Simulation summary

1. RuCu₃Al₈ (space group C222), (010) in-plane biaxial strain of +2%: LDA calculated electronic band gap 0.00 eV
2. NaLiBa₂Sb₂ (space group P6̄2m): PBE+D3(BJ) calculated electronic band gap 0.74 eV
3. Mo₂S₃Te (space group P3̄m1), P3m1 ordered phase, 5% dissimilar pairs: HSE06@PBE calculated electronic band gap 0.52 eV
4. MnVAs₂ (space group P3̄m1): r²SCAN calculated electronic band gap 0.00 eV
5. diamond (C): SCAN calculated electronic band gap 4.57 eV; vs measured: band gap 5.33 eV (diamond, 298 K)
6. NaLi₂H₃ (space group P3̄m1), uniaxial strain ε = +1% along [112̄0]: GW (G0W0 from PBE) calculated electronic band gap 5.80 eV
7. CuGaSi₂O₆ (space group C2/c), same cell size and shape as CuAlSi₂O₆: HSE06 calculated electronic band gap 3.80 eV
8. Na₆SbBi (space group P6̄m2): HSE06 calculated electronic band gap 0.48 eV
9. MgCoO2 (space group P3m1): PBE+U (remark: not the ground state) calculated electronic band gap 1.16 eV
10. K₅Cl₄Br (space group R3̄m): PBEsol calculated electronic band gap 4.55 eV
11. W4S3Se5 (space group P3m1), +1% biaxial strain in the (0001) plane: r²SCAN calculated electronic band gap 0.68 eV
12. perovskite BaSnO₃: LDA calculated electronic band gap 1.12 eV; vs measured: band gap 3.17 eV (cubic perovskite, single crystal, 5 K, optical absorption)
13. InGa₃Se₂S₂ (space group P3m1), P = 3 GPa: HSE06@PBE calculated electronic band gap 1.67 eV
14. PbHgS2 (space group R-3m): r²SCAN calculated electronic band gap 0.30 eV
15. As₄O₃S₃ (space group C2): PBE+D3(BJ) calculated electronic band gap 2.08 eV
16. YSc₂AlN₄ (space group R3m): PBEsol (remark: doubtful: the gap is so narrow that the bands may be crossed or inverted) calculated electronic band gap 0.12 eV
17. CuSnF₆ (space group P1̄): HSEsol calculated electronic band gap 4.19 eV
18. Nb2MoWS8, sheet: revPBE calculated electronic band gap 0.00 eV
19. Cd₂SeTe (space group P3m1), P = 4 GPa: r²SCAN calculated electronic band gap 0.77 eV
20. Ge4SSe2Te (space group Pm), -0.75% uniaxial strain along [100]: PBE0@PBE calculated electronic band gap 1.75 eV
21. InAlPAs (space group Pmm2), P = 1 GPa: HSE06@PBE calculated electronic band gap 1.68 eV
22. Pb₂SSe (space group R3̄m): HSE06 calculated electronic band gap 0.72 eV; vs measured: PbS0.5Se0.5 (alloy, Fm-3m): band gap 0.33 eV (300 K)
23. SiGe (space group R3̄m), (0001) in-plane biaxial strain of +1%: HSE06 calculated electronic band gap 0.95 eV; vs measured: Si0.5Ge0.5 (alloy, amorphous): optical gap 1.45 eV (film, hydrogenated a-Si,Ge:H, about 50 at.% Ge, glow discharge, Tauc plot)
24. Ni₂SSe (space group P4̄m2): PBE calculated electronic band gap 0.00 eV